First-principles data

Ga3AlP3As [Cm], -1.5% uniaxial strain along [010] by GFN1-xTB (tight binding) → total energy per atom referenced to zero strain 1.569 meV per atom, uniaxial stress (+ tensile, − compressive) -1.526 GPa
Cs2SiSe4 [C2/m] by r²SCAN0 → calculated E_gap 3.77 eV
hexagonal HfTaAl₃C₄ [P-6m2, hexagonal] by PET-OMat-S (machine-learned potential) (remark: without LO-TO splitting) → ω_max(Γ) 825 cm⁻¹
hexagonal MoFeCo₂P₂ [P-62m, hexagonal] by DFT (LDA) → mean density of states in a window of roughly ±0.4 eV centred on EF 0.839 states/eV per atom, spin polarization P close to the Fermi level -19.91 %, maximum spin magnetic moment on a single atom 1.852 μB
tetragonal Cd₄S₂SeTe [P4mm, tetragonal] by rev-vdW-DF2 → mean density of states in a window of roughly ±0.2 eV centred on EF 0.126 states/eV per atom
zinc-blende GaP [F-43m] by DFT-r2SCAN → V/N 20.3 A^3/atom [measured: volume 20.24 Å³/atom (diffraction)]
Ti2GaAl [Cmmm], -1.5% biaxial strain in the (100) plane by DFT-PBEsol (remark: doubtful) → longest Ga–neighbour distance in the first coordination sphere 2.817 Å
rock-salt InSb [Fm-3m, cubic] by DFT-PBEsol → V/N 27.5 A^3/atom [measured: InSb (F-43m): volume 34.12 Å³/atom (diffraction)]